Simulation summary

compound & symmetry & theory & average volume per atom [Å^3/atom] & measured \\
\hline
La2Pt3Ga5 & No. 72 & r2SCAN & 19.4 & - \\
MgNiCoO4 & No. 74 & r²SCAN+U & 9.7 & - \\
C4H5ErN2O7S & P21/c & r²SCAN+rVV10 & 10.0 & volume 10.30 Å³/atom (293 K, diffraction) \\
CaAu2P & No. 8 & r2SCAN & 21.7 & - \\
K2SrZnBi2 & No. 26 & r²SCAN+rVV10 & 33.4 & - \\
BaCa2Al & No. 123 & r2SCAN & 38.6 & - \\
CaPdPtSi2 & No. 119 & r2SCAN & 17.4 & - \\
TlNd(SeO4)2 & No. 12 & r2SCAN & 19.0 & - \\
Pd2PtAg6 & No. 12 & r2SCAN & 16.4 & - \\
ScSi & No. 63 & r2SCAN & 18.1 & - \\
BaSr2TeO6 & No. 14 & r2SCAN & 15.9 & - \\
Cs3CaZn2F9 & No. 164 & r2SCAN & 16.0 & - \\